First-principles data

Formula, Symmetry, System, Method, Remark, top zone-centre optical mode [cm^-1], experimental value
orthorhombic ZnPb2SSe2, Imm2, -, DFT-LDA, without LO-TO splitting, 204, -
Ba3P2O8, R-3m, -, r2SCAN meta-GGA, without LO-TO splitting, 1045, "highest zone-centre phonon 1043 cm⁻¹ (powder, Raman)"
orthorhombic ordered Sn0.25Ge0.5Si0.25O2, Immm, -, PET-OMAD-S (machine-learned potential), without LO-TO splitting, 844, -
orthorhombic Sc-Pt-Al compound Sc3Pt2Al, Immm, -1% biaxial strain in the (001) plane, r2SCAN meta-GGA, without LO-TO splitting, 376, -
trigonal ordered PtSe1.5Te0.5, P3m1, -, r2SCAN+D3(BJ), without LO-TO splitting, 222, -
monoclinic ordered Ga0.2Al0.8Sb, Cm, -, DFT (PBEsol), without LO-TO splitting, 318, -
rhombohedral AcMgSiBr, R-3m, -, rVV10, without LO-TO splitting, 307, -
tetragonal Sc-Ag-Al compound Sc4AgAl3, I4/mmm, -, HSE06 hybrid DFT, without LO-TO splitting, 319, -
monoclinic Au-In-Sn compound AuInSn, P2/m, -, PET-MAD-S 1.6 (machine-learned potential), without LO-TO splitting, 156, -
monoclinic NbRb2CsSe3Te, Cm, "+3% uniaxial strain along [010], other dimensions held", HISS, without LO-TO splitting, 329, -
cubic ordered Y3Al0.5Ga0.5N, Fm-3m, -, DFT (PBEsol), without LO-TO splitting, 445, -
rhombohedral vanadium aluminum oxide VAlO3, R-3, -, r2SCAN meta-GGA, without LO-TO splitting, 737, -
orthorhombic zinc germanium nitride, Pna21, "+2.25% biaxial strain in the (001) plane, other dimensions held", r2SCAN meta-GGA, without LO-TO splitting, 753, "unstrained ZnGeN2 (Pna21): highest zone-centre phonon 785.9 cm⁻¹ (single crystal, polarized micro-Raman)"
SrCuPF, P4/nmm, -, r2SCAN meta-GGA, without LO-TO splitting, 314, -
monoclinic lutetium indium niobium oxide LuInNb2O8, Cm, -, r2SCAN meta-GGA, without LO-TO splitting, 879, -
monoclinic SnPb5S2Te4, Pm, -1.2% biaxial strain in the (100) plane, r2SCAN meta-GGA, without LO-TO splitting, 180, -
tetragonal scandium aluminum nitride Sc2AlN3, I4/mmm, +2.25% uniaxial strain along [001], GAM, without LO-TO splitting, 655, -
cubic rubidium tantalum fluoride RbTaF3, Pm-3m, -, DFT (PBEsol), without LO-TO splitting, 427, -
orthorhombic Zn3SeTe2, Pmm2, -, Stillinger-Weber (force field), without LO-TO splitting, 310, -
PtTi2S3Se3, P3m1, -, rVV10, without LO-TO splitting, 321, -
monoclinic AlMg2GeP, P21/m, -, DFT (PBEsol), without LO-TO splitting, 406, -
cubic Ni-Pt compound NiPt, Pm-3m, on the lattice of NiAl, SevenNet-0 (machine-learned potential), without LO-TO splitting, 197, -
monoclinic magnesium gallium oxide MgGa4O7, C2/c, at 3 GPa, DFT (PBEsol), without LO-TO splitting, 788, -
rhombohedral ordered Mg0.25Zn0.75Te, R3m, -, r2SCAN meta-GGA, without LO-TO splitting, 283, -